formula; symmetry; functional; remark; result; experiment
cubic CaZrO₃; Pm3̄m; BEEF-vdW; -; computed band gap 3.39 eV; -
In₄Se₃; Pnnm; revPBE+D3; -; "lattice constant a 12.284 Å; lattice constant b 15.021 Å; lattice constant c 4.117 Å"; a = 12.308 Å (single crystal, single-crystal X-ray diffraction, on the paper's own axes)
rock-salt AgBr; -; PBE0; of the electrons alone, at long wavelengths; "refractive index 2.18; birefringence 0.000"; refractive index 2.25 (bromyrite, at 589 nm, cubic)
rock-salt BaSe; Fm-3m; HSE06 hybrid DFT; -; electronic permittivity 4.67; electronic permittivity 4.97 (rock-salt)